YZr2Co4Zn (space group R-3m) | TM | average DOS within approximately ±0.2 eV of the Fermi level: 0.589 states/eV per atom | near-E$_{F}$ spin polarization: 21.14 % | maximum site-projected spin moment: 0.911 μ_B
Ta$_{2}$V$_{3}$W (space group R$\bar{3}$m), +2% biaxial strain in the (11-20) plane, other dimensions held | r²SCAN (remark: doubtful: the average over energy may be far from the value at the Fermi level itself, and can even change the other way) | average DOS within approximately ±0.2 eV of the Fermi level: 0.559 states/eV per atom
distrontium iridium tetroxide (Sr$_{2}$IrO$_{4}$) (space group I4/mmm) | BEEF-vdW | average DOS within approximately ±0.2 eV of the Fermi level: 0.512 states/eV per atom | near-E$_{F}$ spin polarization: -11.45 % | maximum site-projected spin moment: 0.338 μ_B; vs experiment: Sr2IrO4 (tetragonal layered perovskite, I41/acd): ordered moment 0.208 μB (single crystal, for Ir, 4 K, single-crystal neutron diffraction)
CaPd3B (space group Pm-3m) | HISS | average DOS within approximately ±0.2 eV of the Fermi level: 0.539 states/eV per atom | elastic tensor component C$_{11}$: 164.9 GPa | elastic tensor component C$_{12}$: 113.3 GPa | elastic tensor component C$_{44}$: -16.34 GPa
Mg$_{6}$Rh$_{2}$Pt (space group P$\bar{3}$m1), +2% biaxial strain in the (0001) plane, other dimensions held | SCAN | average DOS within approximately ±0.2 eV of the Fermi level: 0.289 states/eV per atom
Hf2ZnAl (space group Amm2) | r²SCAN | average DOS within approximately ±0.2 eV of the Fermi level: 0.640 states/eV per atom | average v$_{F}$: 4.584 10⁵ m/s | energy per atom referenced to the Pmmm structure: -56.58 meV per atom
NbRu$_{2}$Al (space group P4/mmm) | AM05 | average DOS within approximately ±0.2 eV of the Fermi level: 0.308 states/eV per atom | average v$_{F}$: 4.594 10⁵ m/s
MoNiCu$_{5}$ (space group Cm) | GGA-PBEsol | average DOS within approximately ±0.2 eV of the Fermi level: 0.736 states/eV per atom
PtAg$_{3}$Cu$_{4}$ (space group Pmm2), +1.5% biaxial strain in the (100) plane | LDA | average DOS within approximately ±0.2 eV of the Fermi level: 0.246 states/eV per atom
FeNi$_{5}$ (space group P$\bar{6}$2m) | GGA-PBEsol | average DOS within approximately ±0.2 eV of the Fermi level: 1.054 states/eV per atom | near-E$_{F}$ spin polarization: -68.74 % | maximum site-projected spin moment: 2.703 μ_B | magnetocrystalline anisotropy K per atom (K > 0 for an easy axis): 0.014 meV per atom | volumetric magnetocrystalline anisotropy K$_{mc}$ (positive for easy axis, negative for easy plane): 0.211 MJ/m³ | element-resolved orbital moment for the most magnetic element: 0.046 μ_B
zirconium diselenide (ZrSe$_{2}$) (space group P4/nmm), on the lattice of PuSe2 | r²SCAN | average DOS within approximately ±0.2 eV of the Fermi level: 0.343 states/eV per atom
C40 tantalum disilicide (space group P6$_{4}$22) | HSE12s | average DOS within approximately ±0.2 eV of the Fermi level: 0.270 states/eV per atom
Pb$_{2}$Ti$_{2}$O$_{5}$ (space group P4/mmm) | r²SCAN | average DOS within approximately ±0.2 eV of the Fermi level: 0.305 states/eV per atom | shear modulus (VRH average): 54.15 GPa | modulus of elasticity (Hill average): 140.0 GPa | elastic tensor component C$_{11}$: 286.4 GPa | elastic tensor component C$_{12}$: 143.4 GPa | elastic tensor component C$_{13}$: 64.73 GPa
IrSb$_{2}$ (space group Fm$\bar{3}$m) | GGA-PBEsol | average DOS within approximately ±0.2 eV of the Fermi level: 0.470 states/eV per atom | average v$_{F}$: 7.183 10⁵ m/s
AuInSn (space group P4mm), at 4 GPa | r²SCAN (remark: doubtful: the k-mesh, or the interpolation on it, may be too coarse) | average DOS within approximately ±0.2 eV of the Fermi level: 0.448 states/eV per atom
Pd$_{6}$AuLi (space group P4/mmm) | LDA | average DOS within approximately ±0.2 eV of the Fermi level: 1.033 states/eV per atom
WCo$_{5}$PtAl (space group Amm2) | LDA | average DOS within approximately ±0.2 eV of the Fermi level: 1.212 states/eV per atom | near-E$_{F}$ spin polarization: 3.94 % | maximum site-projected spin moment: 0.437 μ_B
Zr3W3Ir2 (space group Pmm2), on the lattice of Zr3Nb3Ir2 | r²SCAN+SOC | average DOS within approximately ±0.2 eV of the Fermi level: 0.670 states/eV per atom
Mn$_{2}$FeNi$_{3}$ (space group P4/mmm) | LDA | average DOS within approximately ±0.2 eV of the Fermi level: 1.459 states/eV per atom | near-E$_{F}$ spin polarization: -4.03 % | maximum site-projected spin moment: 2.083 μ_B
Zr2Hf2C3N (space group R-3m), on the lattice of Zr2Ti2C3N | TPSS | average DOS within approximately ±0.2 eV of the Fermi level: 0.146 states/eV per atom
Ag2CeN2 (space group P-3m1), -2.4% biaxial strain in the (0001) plane | optB88-vdW | average DOS within approximately ±0.2 eV of the Fermi level: 0.292 states/eV per atom
WFe$_{6}$Ir (space group P4/mmm) | r²SCAN | average DOS within approximately ±0.2 eV of the Fermi level: 0.479 states/eV per atom | near-E$_{F}$ spin polarization: -4.04 % | maximum site-projected spin moment: 2.876 μ_B
Ti$_{2}$PdSb$_{3}$ (space group P$\bar{4}$m2) | LDA | average DOS within approximately ±0.2 eV of the Fermi level: 0.766 states/eV per atom
Fe$_{2}$Ga$_{2}$Se$_{5}$ (space group P$\bar{3}$m1) | PBEsol+SOC (remark: not the ground state) | average DOS within approximately ±0.2 eV of the Fermi level: 0.991 states/eV per atom | maximum site-projected spin moment: 3.189 μ_B | magnitude of the largest atomic orbital magnetic moment: 0.154 μ_B
LaNiBi$_{2}$ (space group P4/nmm), on the lattice of LaNiSb2 | optB88-vdW | average DOS within approximately ±0.2 eV of the Fermi level: 0.668 states/eV per atom
vanadium ditelluride (VTe$_{2}$) (space group Pnnm) | GGA-PBEsol (remark: not the ground state) | average DOS within approximately ±0.2 eV of the Fermi level: 0.665 states/eV per atom | maximum site-projected spin moment: 0.812 μ_B
Hf$_{2}$CN (space group C2/m) | GGA-PBEsol | average DOS within approximately ±0.2 eV of the Fermi level: 0.219 states/eV per atom
Ni$_{3}$CuAl$_{2}$ (space group P3m1), -2.4% biaxial strain in the (11-20) plane | r²SCAN | average DOS within approximately ±0.2 eV of the Fermi level: 0.621 states/eV per atom | average in-plane stress (σ$_{xx}$ + σ$_{yy}$)/2 (tensile > 0): -7.473 GPa
In$_{2}$CuMnS$_{4}$ (space group Amm2) | LDA | average DOS within approximately ±0.2 eV of the Fermi level: 0.363 states/eV per atom | near-E$_{F}$ spin polarization: -75.34 % | maximum site-projected spin moment: 3.617 μ_B
rhombohedral Bi (space group R-3m), +2.25% shear strain between [1-100] and [11-20] | AM05 (remark: doubtful: the k-mesh, or the interpolation on it, may be too coarse) | average DOS within approximately ±0.2 eV of the Fermi level: 0.117 states/eV per atom
VHf2TaSi4 (space group Pmmm) | r²SCAN | average DOS within approximately ±0.2 eV of the Fermi level: 0.450 states/eV per atom
NiFe$_{3}$O$_{6}$ (space group Cmmm), -4.5% uniaxial strain along [001] | HSE | average DOS within approximately ±0.2 eV of the Fermi level: 0.100 states/eV per atom | near-E$_{F}$ spin polarization: -66.63 % | maximum site-projected spin moment: 4.081 μ_B | strain-induced change in total energy: 20.97 meV per atom | tension-positive uniaxial stress: -14.55 GPa